DFT results

| compound | symmetry | case | theory | remark | result | measured |
|---|---|---|---|---|---|---|
| CuIn₅S₄Se₄ | P4̄2m, No. 111 | Se_In[0] (next to 4 Se), 28-atom cell, from the pure elements | DFT (LDA) | doubtful: it includes the strain energy of another functional's geometry | defect formation energy 2.7 eV | - |
| ordered In₀.₈₇₅Ga₀.₁₂₅Se | P3m1, No. 156 | V_In[0] (site 7 of 7), 48-atom cell | EV93 | doubtful | net spin moment of the cell 0.336 μB; largest spin moment on one atom 0.020 μB | - |
| cubic inverse perovskite Ca₃GeO | - | Cl_Ge, 1 in 8 | optPBE-vdW | - | computed widest gap near the Fermi level 0.252 eV; computed gap between filled and empty levels 0.000 eV | Ca3GeO (Imma): optical gap = 0.8 eV (from a Tauc plot for a direct gap, at room temperature, by diffuse reflectance, on a pressed powder) |
| Nb2In5 | - | (100) film, about 10 Å thick, with Ga for the outermost In | DFT (LDA) | - | work function 4.5 eV | - |
| rubidium hyperoxide (RbO₂) | C2/c, No. 15 | (010) slab, 6.8 Å film | DFT-HSE06 | - | density of states within about 0.2 eV of the Fermi level 0.621 states/eV per atom | - |
| discandium trisulfide (Sc₂S₃) | Fddd, No. 70 | I_S (site 2 of 2), 1 in 24 | DFT-r2SCAN | - | lattice constant a 7.474 Å; lattice constant b 10.40 Å; lattice constant c 22.23 Å; mean distance from the doped site to its 4 nearest neighbours 2.940 Å; change in volume per atom 1.150 % | - |
| spinel zinc gallium oxide | Fd3̄m, No. 227 | Se_Ga, 1 in 8 | DFT-r2SCAN | - | substitution energy 6.9 eV | - |
| Rh₂MoO₆ | P4₂/mnm, No. 136 | (001) slab, 13.5 Å film | DFT (LDA) | - | density of states within about 0.2 eV of the Fermi level 0.606 states/eV per atom | - |